When AlB2-type VB2 (P6/mmm) is calculated with BEEF-vdW, the magnetization M is 0.0 μB per atom. When the Zr-Pd compound ZrPd (Cmcm) is calculated with HSE06 hybrid DFT, the cell parameter a is 3.312 Å, the unit-cell parameter b is 10.387 Å and the length of lattice vector c is 4.390 Å. When Bi2ZnB2O7 (Pba2) (at the r²SCAN equilibrium geometry) is calculated with LAK, the theoretical energy band gap is 3.1 eV. When Bi2ZnB2O7 (phase not stated) is measured, the band gap is 3.03 eV. We ran RPBE on LiV3O8 (lithium vanadium oxide) (P21/m) (remark: the highest of several in any direction) and found that its ωLO(Γ) is 1021 cm⁻¹. When orthorhombic GeS2 is calculated with r2SCAN meta-GGA, the cell parameter a is 11.673 Å, the unit-cell parameter b is 22.712 Å and the length of lattice vector c is 7.280 Å. In experiments on GeS2 (Fdd2), a = 11.66, b = 22.34, c = 6.86 Å (diffraction, on the paper's own axes). We ran vdW-DF-cx on the W-Al compound WAl4 (Cm) and found that its E_f is -0.1 eV atom⁻¹. When ErBiW2O9 (Pnma) is calculated with HSE06, corrected for spin-orbit coupling, the E_f is -2.3 eV atom⁻¹. When rocksalt BaS is calculated with r2SCAN0, the theoretical energy band gap is 4.0 eV. In experiments on it, the band gap is 3.78 eV. We ran OFR2 on rutile NiF2 (P42/mnm) and found that its volume per atom is 11 Å³ per atom. Experiment gives it a volume of 11.11 Å³/atom (diffraction). We ran PBEsol, Reuss's bound at 300 K, on the crystal relaxed again in that on Fe7C3 (iron carbide) (Pnma) and found that its bulk modulus K is 254 GPa. Measurements on Fe7C3 (phase not stated) find a bulk modulus of 201 GPa (ferromagnetic, K' fixed at 4, powder X-ray diffraction). When PbFeO(BO3) (Pnma) is calculated with MS2, the E_f is -1.8 eV atom⁻¹. When zincblende HgTe is calculated with r2SCAN meta-GGA, the cell parameter a is 6.573 Å. Experimentally, HgTe (F-43m) has a = 6.46 Å (coloradoite, cubic). We ran rev-vdW-DF2 on Ni2B (I4/mcm) and found that its volume per atom is 9 Å³ per atom. When it is measured, the volume is 8.82 Å³/atom (diffraction). We ran r2SCAN meta-GGA on L12 Fe3Pt (Pm-3m) and found that its spin moment per Fe atom is 3.11 Bohr magnetons and its spin moment per Pt atom is 0.38 Bohr magnetons. Experiment gives it an ordered moment of 2.7 μB (ordered fcc, for Fe) and an ordered moment of 0.5 μB (ordered fcc, for Pt). When cubic VO is calculated with PBE+U (remark: in its own antiferromagnetic order), the magnetization M is 0.0 μB per atom. When B2 TmZn is calculated with PBE+D3, the elastic stiffness constant C33 is 102 GPa, the elastic stiffness constant C44 is 52.7 GPa and the elastic stiffness constant C66 is 52.7 GPa. As measured, it has a C44 of 52.2 GPa (300 K). When W10O29 (P2/m) is calculated with vdW-DF-cx, the spin moment per W atom is 0.00 Bohr magnetons. We ran HSE06+D3 on K2Au2SnS4 (potassium gold tin sulfide) (P-1) and found that its theoretical lowest direct bandgap is 3.02 eV. When sylvanite AgAuTe4 is calculated with DFT-LDA, the cell parameter a is 8.732 Å, the unit-cell parameter b is 4.291 Å, the length of lattice vector c is 10.061 Å and the lattice parameter β is 124.52 °. Measurements on AgAuTe4 (P2/c) find b = 4.478 Å (X-ray structure refinement, on the paper's own axes). We ran DFT-LDA on Hg3Se2Br2 (C2/m) and found that its cell parameter a is 16.938 Å, its unit-cell parameter b is 9.062 Å, its length of lattice vector c is 9.909 Å and its lattice parameter β is 90.85 °. When Hg3Se2Br2 (C2/m) is measured, a = 17.529, b = 9.408, c = 9.775 Å (on the paper's own axes). We ran HSE06 hybrid DFT on siderite (FeCO3) (R-3c) (remark: in its own antiferromagnetic order) and found that its magnetization M is 0.0 μB per atom. We ran PBEsol, Reuss's bound at 300 K, on the crystal relaxed again in that on CaF2 (calcium fluoride) (Fm-3m) and found that its bulk modulus K is 79 GPa. As measured, it has a bulk modulus of 84 GPa. When monoclinic ZnWO4 is calculated with HSE06 hybrid DFT, the bulk modulus K is 147 GPa. Measurements on ZnWO4 (P2/c) find a bulk modulus of 145 GPa (wolframite). We ran r2SCAN meta-GGA on hexagonal Laves phase ZrAl2 and found that its E_f is -0.6 eV atom⁻¹. As measured, it has a formation enthalpy of -169 kJ/mol (give or take 0.023, at 298 K, by solution calorimetry).